DFT results

With r²SCANh, we obtain for Y₁₇Bi₆ScO₃₆ (P1) a volume per atom of 15.3 Å^3/atom.
With r²SCAN+U, we obtain for Mg₂₄Zn₄Ni₃GeO₃₂ (I4/mmm) a volume per atom of 9.5 Å^3/atom.
Calculations on NaB3H8 (Pmmn) with r²SCAN+rVV10 yield a volume per atom of 8.4 Å^3/atom. Measurements on NaB3H8 (Pmn21) find a volume of 8.70 Å³/atom (173 K, diffraction).
Calculations on Rh₆Pd₅ (P1̄) with r2SCAN yield a volume per atom of 14.3 Å^3/atom.
With r²SCAN+rVV10, we obtain for InSbTe₄ (Cmc2₁) a volume per atom of 36.6 Å^3/atom.
Calculations on 4H-silicon carbide with HSEsol yield a volume per atom of 10.2 Å^3/atom. As measured, SiC (R3m) has a volume of 10.33 Å³/atom (diffraction).
Calculations on Re₂Al (I4/mmm) with r²SCAN+rVV10 yield a volume per atom of 14.1 Å^3/atom.
With r2SCAN, we obtain for GdRhTe (P6₃mc) a volume per atom of 22.4 Å^3/atom.
With HSE06, we obtain for Cu₂MgSiSe₂S₂ (C2) a volume per atom of 20.5 Å^3/atom.
With r2SCAN, we obtain for α-K₂Hg₃Ge₂S₈ a volume per atom of 26.5 Å^3/atom. Experimentally, it has a volume of 25.17 Å³/atom (293 K, diffraction).
With r2SCAN, we obtain for L21 GdAu₂In a volume per atom of 21.4 Å^3/atom. In the lab, it shows a volume of 20.89 Å³/atom (diffraction).
Calculations on Li2SnSiS4 (I-42m) with PBEsol yield a volume per atom of 19.2 Å^3/atom.